How well do first-principles methods describe Gd2Cu(SO4)2(TeO3)2 (P-1)?

Volume
- calculated, r²SCAN: 13.63 Å³/atom
- calculated, r2SCAN+U: 13.64 Å³/atom
- measured: 13.49 Å³/atom (100 K, diffraction)